Computed values

Experiment gives CoIn2 (Fddd) a volume of 18.46 Å³/atom (diffraction). tetragonal CoIn$_2$ (space group I4/mcm) was studied in DFT (r2SCAN) (remark: doubtful), where its V/N equals 19.2 Å^3/atom. Within DFT (r2SCAN), rhombohedral Lu$_2$SbAs (space group R$\bar{3}$m) is found to have a V/N of 25.3 Å^3/atom. orthorhombic TiWMoCo (space group Imm2) was studied in hybrid DFT (HSE06), where its calculated energy gap equals 0.00 eV. Within DFT-PBEsol, tetragonal CoNiGa$_2$ (space group P4/mmm) (superlattice with a 3 + 3 repeat) is found to have a total magnetic moment per atom of 0.04 μB per atom.